Computed values

r²SCAN+D3(BJ) predicts that a two-dimensional (2D) nanosheet of Zr<sub>3</sub>TaTe<sub>8</sub> (R-3m) (1 layer) has a cleavage energy of 0.3 J/m2. PET-MAD-S 1.6 (machine-learned potential) predicts that Ga<sub>2</sub>Al<sub>10</sub>As<sub>3</sub>P<sub>5</sub>Sb<sub>4</sub> (Cm) has a formation energy from the elements of -0.4 eV/atom. MS2 predicts that a neutral tellurium interstitial (Te<sub>i</sub>) in Cd<sub>2</sub>STe (P3m1) (36-atom cell, from the pure elements) (remark: doubtful: it includes the strain energy of another functional's geometry) has a formation energy of 1.2 eV. HSE06 gives neutral antisite palladium on the silicon sublattice (Pd<sub>Si</sub>) in TiPd<sub>5</sub>Si (P4/mmm) (28-atom cell) a DOS near E<sub>F</sub> (about ±0.4 eV) of 0.218 states/eV per atom. HSE06 gives a neutral vacant silicon site (Vac<sub>Si</sub>) in ZrFe<sub>10</sub>Si<sub>2</sub> (C2/m) (26-atom cell) a DOS near E<sub>F</sub> (about ±0.4 eV) of 0.399 states/eV per atom, a spin polarization near the Fermi level of -30.53 %, a net spin magnetisation per cell of 52.44 Bohr magnetons and a largest single-site spin moment (m<sub>max</sub>) of 3.134 Bohr magnetons. r2SCAN gives the (001) surface of Au4Cu4Sn (I4/m) (4.3 Å film) (remark: doubtful) a vacuum work function of 4.8 eV. PBEsol gives Sn substituting for Bi in Sc4ZrNi2Bi (Fmmm) (1 in 4) a substitution energy of -0.1 eV. HSE06 predicts that the (100) surface of BaMgGa<sub>3</sub> (I-4m2) (13.5 Å film) (remark: doubtful: it includes the strain energy of another functional's geometry) has a surface energy per unit area of 0.8 J/m2. PBEsol gives LaRh<sub>3</sub>B<sub>2</sub> (P6/mmm) a length of lattice vector a of 5.438 Å, a length of lattice vector c of 3.128 Å, a mass density of 9.728 g/cc, a mean nearest-neighbour distance of 2.368 Å and a mean La–neighbor distance (20 nearest neighbors) of 3.137 Å. As measured, it has a = 5.484, c = 3.139 Å (hexagonal kagome-layered structure, powder X-ray diffraction refinement). HSE12s gives Sc<sub>4</sub>Ru<sub>2</sub>GaSn (R-3m) a DOS near E<sub>F</sub> (about ±0.4 eV) of 0.401 states/eV per atom. HISS+SOC gives the (11-20) surface of AgGaTe2 (R3m) (4.4 Å film) an electron affinity (EA) of 3.5 eV. r²SCAN+SOC predicts that neutral antisite vanadium on the titanium sublattice in TiV<sub>2</sub>Sb (P4<sub>2</sub>/mmc) (32-atom cell) has a DOS near E<sub>F</sub> (about ±0.4 eV) of 1.102 states/eV per atom. HSE06 predicts that CdHg<sub>2</sub>STe<sub>2</sub> (Cm) has a computed largest spacing between adjacent energy levels near the Fermi level of 0.616 eV and a computed energy of the lowest unoccupied state relative to the highest occupied state of 0.616 eV. PBEsol+SOC gives iridium at the niobium position (Ir<sub>Nb</sub>) in M-gadolinium niobate (1 in 4) (remark: doubtful) a net spin magnetisation per cell of 26.66 Bohr magnetons, a largest single-site spin moment (m<sub>max</sub>) of 6.733 Bohr magnetons and a largest single-atom μ<sub>orb</sub> (magnitude) of 0.151 Bohr magnetons. HSE06 predicts that MnCr2GeSe6 (R3) has a largest single-site spin moment (m<sub>max</sub>) of 4.401 Bohr magnetons. PET-OMAD-S (machine-learned potential) predicts that the (100) surface of KAg<sub>2</sub>SbSe<sub>4</sub> (I-42m) (7.0 Å film) (remark: doubtful: the cells may differ in a second way, such as a distortion that only some of them made, so their differences needn't come from the stated change) has a surface energy per unit area of 0.1 J/m2. r²SCAN+D3(BJ) predicts that a neutral vacant scandium site (Vac<sub>Sc</sub>) (site 3 of 3) in Sc<sub>3</sub>PTe (P-1) (30-atom cell, from the pure elements) has a formation energy of 1.5 eV. MACE-MPA-0 (machine-learned potential) predicts that V<sub>3</sub>Ni<sub>2</sub> (I4/mmm) has a lowest zone-center optical phonon frequency (negative if imaginary) of 102.8 cm^-1. r²SCANh predicts that a neutral S vacancy (site 2 of 2) in K2Mn3S4 (P2/c) (36-atom cell) (remark: not the ground state) has a computed largest spacing between adjacent energy levels near the Fermi level of 1.558 eV, a computed energy of the lowest unoccupied state relative to the highest occupied state of 1.558 eV, a net spin magnetisation per cell of 60 Bohr magnetons and a largest single-site spin moment (m<sub>max</sub>) of 4.499 Bohr magnetons. LDA predicts that lead at the barium position (Pb<sub>Ba</sub>) in BZO (Imma) (1 in 8) has a computed largest spacing between adjacent energy levels near the Fermi level of 3.235 eV and a computed energy of the lowest unoccupied state relative to the highest occupied state of 3.235 eV. Experimentally, undoped BaZrO3 (Pm-3m) has a band gap of 5.1 eV (powder, UV-vis diffuse reflectance). HSE06 gives the (110) surface of Cd<sub>2</sub>SSe (I4<sub>1</sub>/amd) (3.9 Å film) a computed bandgap of 1.8 eV. PBEsol predicts that ZrPo (P6<sub>3</sub>/mmc) has a computed bandgap of 0.0 eV. PBEsol gives Y<sub>3</sub>MnAl<sub>3</sub>Si<sub>2</sub> (P-62m) a net magnetic moment μ of 0.2 μ_B/atom. r²SCAN+D3(BJ) gives the (100) surface of MgAg2Cu (I4/mmm) (8.0 Å film) a vacuum work function of 4.1 eV. r2SCAN gives zirconium at the lanthanum position (Zr<sub>La</sub>) in LaScGeO<sub>5</sub> (C2/c) (1 in 4) a substitution energy of 2.9 eV. RS-DDH gives Mg<sub>3</sub>Cd<sub>3</sub>STe<sub>5</sub> (P3m1) a computed largest spacing between adjacent energy levels near the Fermi level of 1.657 eV and a computed energy of the lowest unoccupied state relative to the highest occupied state of 1.657 eV. r2SCAN gives neutral antisite germanium on the gold sublattice (Ge<sub>Au</sub>) (site 4 of 7) in Au<sub>14</sub>CuGe (Amm2) (32-atom cell, from the pure elements) a formation energy of 0.5 eV. LDA predicts that bismuth at the indium position (Bi<sub>In</sub>) in D019 Ti<sub>3</sub>In (1 in 6) (remark: doubtful: it includes the strain energy of another functional's geometry) has a substitution energy of -0.1 eV. PBEsol gives the (11-20) surface of Ti<sub>2</sub>NAs (R3m) (6.3 Å film) a surface energy per unit area of 2.1 J/m2. optPBE-vdW gives cobalt at the titanium position (Co<sub>Ti</sub>) in a sheet of TiZrTaSe<sub>6</sub> (1 in 4) (remark: doubtful: it includes the strain energy of another functional's geometry) a substitution energy of 2.9 eV. r2SCAN predicts that BaIrNiCu (R3m) has a length of lattice vector a of 4.237 Å and a length of lattice vector c of 16.20 Å. r2SCAN gives a neutral vacant indium site (Vac<sub>In</sub>) in MgSc<sub>2</sub>Au<sub>4</sub>In (R-3m) (32-atom cell) a DOS near E<sub>F</sub> (about ±0.4 eV) of 0.476 states/eV per atom.